Simulation summary

| formula | space group | system | method | remark | result | experiment |
|---|---|---|---|---|---|---|
| B20 RuSi | - | -3% biaxial strain parallel to (111), zero out-of-plane strain | GAM | without LO-TO splitting | top zone-centre optical mode 526 1/cm | - |
| Cu₂GeSSe₂ | Cmc2₁, No. 36 | +2.4% biaxial strain parallel to (010), zero out-of-plane strain | B3LYP | - | calculated direct gap Eg,dir 1.016 eV | - |
| Al6As5Sb | P-4m2 | at 2 GPa | r²SCANh | - | calculated direct gap Eg,dir 1.841 eV | - |
| In₂GaAlP₄ | R3m, No. 160 | - | PBE0+SOC | - | calculated direct gap Eg,dir 2.422 eV | - |
| BiTe | Fm3̄m, No. 225 | in the InTe lattice | LDA | without LO-TO splitting | top zone-centre optical mode 142 1/cm | BiTe (P-3m1): highest zone-centre phonon = 128 cm⁻¹ (film, Raman at room temperature) |
| Li₂Ga₂S₃Se | C2, No. 5 | [001]–[010] shear strain: +6.75% | vdW-DF3-opt1 | - | calculated direct gap Eg,dir 2.642 eV | - |
| Pd₂AuZn₃ | P4/mmm, No. 123 | at a pressure of 10 GPa | HISS | - | calculated energy band gap 0.00 eV | - |
| K₃AlP₂ | Ibam, No. 72 | +2.4% biaxial strain parallel to (001), zero out-of-plane strain | r²SCAN | - | strain energy 5.156 meV atom⁻¹; direction-averaged in-plane stress σip (positive for tension) 1.122 GPa | - |
| Ti3WSSe7 | Pm | - | r²SCAN+rVV10 | - | average DOS within approximately ±0.4 eV of the Fermi level 0.420 states/eV per atom | - |
| Na₂Pd₃ | C2/m, No. 12 | - | r²SCAN | - | volume per atom 20.2 Å^3/atom | - |
| TaTiRu₃ | Cmcm, No. 63 | - | PET-MAD-S 1.6 (machine-learned potential) | - | volume per atom 15.0 Å^3/atom | - |
| HfTe₂Se | P2₁/m, No. 11 | - | BEEF-vdW | - | volume per atom 28.4 Å^3/atom | - |
| CsKP₂O₄ | C2, No. 5 | - | PBEsol | - | effective mass of electrons 1.17 m_0 | - |
| CdZn₃Se₄ | P4̄m2, No. 115 | +1.5% (110) biaxial strain | Stillinger-Weber (force field) | - | strain energy 3.060 meV atom⁻¹; direction-averaged in-plane stress σip (positive for tension) 1.372 GPa | - |
| AuCu2In | P4/mmm | - | HSE06 | doubtful: it includes the strain energy of another functional's geometry | ΔHf -0.12 eV/atom | - |
| CoPdNi4 | P3m1 | +1.2% uniaxial strain along [11-20] | r²SCAN | without LO-TO splitting | top zone-centre optical mode 287 1/cm | - |
| PdAuSn4 | P4/mmm | - | SCAN | - | average DOS within approximately ±0.2 eV of the Fermi level 0.343 states/eV per atom | - |
| SrLa2S2H4 | I4/mmm | - | SevenNet-0 (machine-learned potential) | - | volume per atom 17.6 Å^3/atom | - |
| SrNi₂Ge | P6₃/mmc, No. 194 | - | LDA | - | average DOS within approximately ±0.2 eV of the Fermi level 0.607 states/eV per atom | - |
| Al₂InGa₂As₅ | Cm, No. 8 | -1.2% (010) biaxial strain | DD-PBE0 | - | calculated energy band gap 1.35 eV | - |
| LaGaSe₂ | P2₁, No. 4 | - | B1WC | - | calculated direct gap Eg,dir 1.440 eV | - |
| fluorite-type SrCl₂ | - | - | HSE06 | - | calculated energy band gap 6.61 eV | band gap = 7.5 eV (Cl K and L2) |
| V₄GePN₂ | P6̄m2, No. 187 | - | PET-OMat-S (machine-learned potential) | - | elastic stiffness constant C44 122.6 GPa; VRH Poisson's ratio 0.281; polycrystalline P-wave velocity 7.206 km s⁻¹; S-wave velocity of the polycrystalline material 3.974 km s⁻¹; elastic Debye temperature θD 585.2 K | - |
| ScGaAl₂N₄ | P4̄2m, No. 111 | +1.5% (001) biaxial strain | r²SCAN | - | lattice parameter a 4.583 Å; c 4.487 Å; D_calc 3.960 g/cm³; ⟨dNN⟩ 1.946 Å; minimum distance from Ga to its nearest neighbors 1.984 Å; first-shell Ga bond distance (max.) 1.984 Å | - |
| FeNi₃Al₄ | P4/mmm, No. 123 | +2.4% (100) biaxial strain | EAM (force field) | - | strain energy 2.264 meV atom⁻¹; direction-averaged in-plane stress σip (positive for tension) 1.015 GPa | - |
| Cs₄AuLiAs₂ | C2/m, No. 12 | - | PBEsol+D3(BJ) | - | volume per atom 31.8 Å^3/atom | - |
| Li₂InAlSe₃S | P1, No. 1 | - | PBEsol | - | bulk modulus B0 38 GPa | - |
| TiVWCo | Imm2, No. 44 | - | r²SCAN+rVV10 | - | volume per atom 13.5 Å^3/atom | - |
| ScZrSnN | P6̄m2, No. 187 | - | SevenNet-0 (machine-learned potential) | - | volume per atom 17.3 Å^3/atom | - |
| HfTiO₄ | I4₁md, No. 109 | - | r²SCAN | doubtful: two programs disagree under PBEsol | static relative permittivity 299.9 | HfTiO4 (Pbcn): static permittivity = 33.3 (ceramic, quenched (high) form) |
| rock-salt NaCl | - | +1.6% (110) biaxial strain | rSCAN | - | strain energy 0.787 meV atom⁻¹; direction-averaged in-plane stress σip (positive for tension) 0.623 GPa | - |
| AuAgPb4 | P4/mmm | - | PBEsol | - | volume per atom 27.4 Å^3/atom | - |